Q: What does TM give for Sc3Hf (P2_1/m, No. 11) (remark: doubtful: the average over energy may be far from the value at the Fermi level itself, and can even change the other way)?
A: The density of states within about 0.4 eV of the Fermi energy is 1.481 states/eV per atom.

Task: estimate the DFT-LDA result for ordered GaTe0.5S0.5 (P6_3mc, No. 186).
Answer: hole effective mass m_h* harmonically averaged over directions 0.311 m_e

Measurements on Gd2BiO2 (I4/mmm) find a = 3.918 Å (powder).
Task: estimate the DFT (PBEsol) result for Gd2BiO2 (I4/mmm).
Answer: cell parameter a 3.871 angstrom, cell length c 13.49 angstrom, crystal density 9.127 g/cm^3, average distance from each atom to its closest neighbor 2.502 angstrom and average distance from Bi to its 20 nearest neighbors 3.744 angstrom

Q: What does B1WC give for Mg2SeS (Pca21) (2 + 2 superlattice)?
A: The computed bandgap is 3.90 eV.

Q: What does DFT (PBEsol) give for Nb2Mo4Co3Ru3 (Pmm2) (2 + 2 superlattice)?
A: The volume per atom is 13.9 Å3/atom.

Q: What does DFT (r2SCAN) give for AgInSeS (Pm) (1 + 1 superlattice)?
A: The volume per atom is 26.5 Å3/atom.

Q: What does DFT (r2SCAN) give for Al2SSe2 (I4_1md, No. 109)?
A: The volume per atom is 27.3 Å3/atom.

Q: What does hybrid DFT (HSE06) give for VMoB3 (C2/m, No. 12) (m/n superlattice, m = 2, n = 2)?
A: The volume per atom is 8.7 Å3/atom.

Q: What does DFT (PBEsol) give for MnCoFe2 (P4/mmm) (2 + 2 superlattice)?
A: The volume per atom is 10.8 Å3/atom.

Task: estimate the MACE-MPA-0 (machine-learned potential) result for MnPd2Si (Cmcm, No. 63) (remark: doubtful: it relaxed to a cell whose proportions differ from the given one's by over 8%).
Answer: Hill shear modulus 43.43 GPa, Hill-averaged Young's modulus 116.7 GPa, maximum zone-centre vibrational frequency of the computational cell 371.6 cm^-1, isotropic Poisson ratio (VRH) 0.344, aggregate compressional wave velocity V_P 4.672 km s⁻¹ and polycrystalline shear wave velocity 2.278 km s⁻¹

Task: estimate the MACE-MPA-0+D3(BJ) (machine-learned potential) result for Lu2H2ClI3 (P3m1).
Answer: bulk modulus B_0 29 GPa

Task: estimate the MACE-MPA-0 (machine-learned potential) result for Ti6CN2 (P-31m, No. 162).
Answer: Hill shear modulus 65.73 GPa, Hill-averaged Young's modulus 174.3 GPa, C11 327.1 GPa, C12 78.79 GPa, C13 83.54 GPa and C33 355.2 GPa

Q: What does DFT (PBEsol) give for SrLaCo (Cmcm)?
A: The heat of formation is 0.02 eV per atom.

Q: What does rSCAN give for SnBiSe3 (P2_1/m, No. 11) (remark: doubtful: it includes the strain energy of another functional's geometry)?
A: The heat of formation is -0.38 eV per atom.

Task: estimate the MACE-MPA-0 (machine-learned potential) result for Pt2AgIn (P4/mmm, No. 123).
Answer: C44 63.38 GPa, maximum zone-centre vibrational frequency of the computational cell 165.4 cm^-1, isotropic Poisson ratio (VRH) 0.365, aggregate compressional wave velocity V_P 3.642 km s⁻¹, polycrystalline shear wave velocity 1.681 km s⁻¹ and Θ_D (elastic) 218.5 K

Task: estimate the OFR2 result for CsScO2 (R-3m).
Answer: volume per atom 15.9 Å3/atom